DFT results

Within GGA-PBE, orthorhombic CrFeCoB4 (space group Imm2) is found to have a B0 of 297 GPa.
Within r2SCAN meta-GGA, Sc5Mg3Rh2Cd2 (space group F-43m) (no spin) is found to have a cell volume per atom of 21 Å3/atom.
orthorhombic Sr2MnAlO5 (space group Ima2) was studied in r2SCAN+U, where its E(lowest non-FM order) − E(FM) equals -9 meV per magnetic atom.
orthorhombic ScMnCo (space group Imma) was studied in r2SCAN meta-GGA, where its maximum atomic magnetic moment μ_max equals 3.16 Bohr magnetons, its saturation magnetisation μ_0M_s equals 0.94 T, its Fermi-level spin polarization magnitude equals 26 % and its E(lowest non-FM order) − E(FM) equals 41 meV per magnetic atom.
orthorhombic K2Ni3As4 (space group Fmmm) was studied in GGA-PBE, where its cell volume per atom equals 23 Å3/atom.
Within r2SCAN+rVV10, Au2ReCl6 (space group P21/m) is found to have a heat of formation of -0.6 eV per atom.
trigonal VTcF6 (space group P312) was studied in r2SCAN+U, where its maximum atomic magnetic moment μ_max equals 2.21 Bohr magnetons, its saturation magnetisation μ_0M_s equals 0.00 T and its E(lowest non-FM order) − E(FM) equals -21.1 meV per magnetic atom.
monoclinic mercuric tungstate (space group C2/c) was studied in GGA-PBEsol, where its calculated minimum direct energy gap equals 2.58 eV.
Within r2SCAN+U+rVV10, monoclinic Cs2CrSnCl6 (space group C2/c) is found to have a calculated minimum direct energy gap of 0.89 eV.
Within r2SCAN meta-GGA, tetragonal RbSrPaO4 (space group I4mm) is found to have a mass density of 6.08 g/cc and an E_coh of 6.08 eV per atom.
Within r2SCAN meta-GGA, rhombohedral Li6IrO6 (space group R-3) is found to have a mass density of 4.55 g/cc, a formation energy with respect to competing phases of -10 meV/atom and an E_coh of 4.35 eV per atom.
orthorhombic Eu3B2N4 (space group Immm) was studied in r2SCAN meta-GGA, where its total magnetic moment per atom equals 2.3 μB per atom.
monoclinic LiCaNiF6 (space group C2/c) was studied in r2SCAN+U, where its cell volume per atom equals 12 Å3/atom.
tetragonal Mn2F5 (space group P4/n) was studied in r2SCAN+U fit to orders, where its spin-wave bandwidth (total-energy mapping method) equals 35 meV, its paramagnetic Curie temperature θp by total-energy mapping of magnetic orders equals -7 K, its spin-wave speed c from a spin model fitted to the energies of magnetic orderings equals 4.0 km s⁻¹ and its molecular-field Néel point (fit to ordered spin states) equals 198 K. Experiment gives Mn2F5 (phase not stated) a Curie-Weiss temperature of -45 K (magnetic susceptibility).
cubic FeCo4Al3 (space group Im-3m) was studied in GGA-PBE, where its total magnetic moment per atom equals 0.6 μB per atom.
monoclinic CdB6O10 (space group C2) was studied in r2SCAN meta-GGA, where its heat of formation equals -2.4 eV per atom.
orthorhombic MnFeB2 (space group Pmc2_1) was studied in GGA-PBE, where its cell volume per atom equals 8 Å3/atom.
Within r2SCAN+U+rVV10, triclinic MnNbF6 (space group P-1) is found to have a cell volume per atom of 14 Å3/atom. Experiment gives MnNbF6 (R-3) a volume of 15.07 Å³/atom (4 K, diffraction).
half-Heusler NbIrGe was studied in GGA-PBE, where its cell volume per atom equals 18 Å3/atom. When NbIrGe (Pnma) is measured, the volume is 15.52 Å³/atom (diffraction).
Within r2SCAN+D4, monoclinic P4S3Br2 (space group Cm) is found to have a mass density of 2.25 g/cc and a formation energy with respect to competing phases of 46 meV/atom.
Within r2SCAN+rVV10, cubic CsSrBi (space group F-43m) is found to have a total magnetic moment per atom of 0.0 μB per atom.
rhombohedral Ba2PBr (space group R-3m) was studied in r2SCAN meta-GGA, where its shear modulus μ equals 17 GPa and its Young's modulus of elasticity equals 42 GPa.
Rb34Sr7S24 (space group P1) was studied in r2SCAN meta-GGA, where its mass density equals 2.94 g/cc and its E_coh equals 3.12 eV per atom.
EuY3S4 (space group Pmmm) was studied in r2SCAN meta-GGA, where its heat of formation equals -2.3 eV per atom.
Within GGA-PBE, UPt4Hg (space group F-43m) is found to have a heat of formation of -0.5 eV per atom.
orthorhombic Li9GeAsS (space group Imm2) was studied in HSE06 hybrid DFT, where its calculated electronic band gap equals 0.5 eV.
Within r2SCAN+D4, GeSb3AsTe4 (space group Cm) is found to have a heat of formation of -0.1 eV per atom.
monoclinic Rb3Fe2O3(PO4) (space group Cm) was studied in GGA-PBE, where its maximum atomic magnetic moment μ_max equals 3.24 Bohr magnetons, its saturation magnetisation μ_0M_s equals 0.00 T and its E(lowest non-FM order) − E(FM) equals -614 meV per magnetic atom.
rhombohedral Lu2NiIr3 (space group R-3m) was studied in GGA-PBE, where its cell volume per atom equals 17 Å3/atom.
Within r2SCAN meta-GGA, rhombohedral LuPaO4 (space group R-3m) is found to have a total magnetic moment per atom of 0.0 μB per atom.
tetragonal GdMg5Rh4 (space group P4/m) was studied in r2SCAN meta-GGA, where its total magnetic moment per atom equals 0.0 μB per atom.
Within r2SCAN meta-GGA, orthorhombic LiAlSi2O6 (space group Aea2) is found to have a calculated electronic band gap of 5.7 eV.